Crystal	Space group	System	Theory	Cell volume per atom [Å3/atom]	measured
CaZrSiGeO7	#1	(001) in-plane biaxial strain of -0.8%	PBEsol	12.8	-
Cr5Se4	I4/m	-	MACE-MPA-0 (machine-learned potential)	16.5	-
MgAl2Se4	#111	ordered variant in P222	r²SCAN	25.2	-
LaGe	#216	-	PBEsol	37.8	LaGe (Cmcm): volume = 26.46 Å³/atom (diffraction)
SeO2	#26	(010) in-plane biaxial strain of +1%	LDA	13.2	unstrained SeO2 (P42/mbc): volume = 14.75 Å³/atom (286 K, diffraction)
FeCoNi	Pnma	-	r²SCAN	11.0	-
SnO	#31	-	rev-vdW-DF2	19.0	SnO (P4/nmm): volume = 18.13 Å³/atom (296 K, diffraction)
Nb5MnPt4	#123	-	PET-OMat-S (machine-learned potential)	16.2	-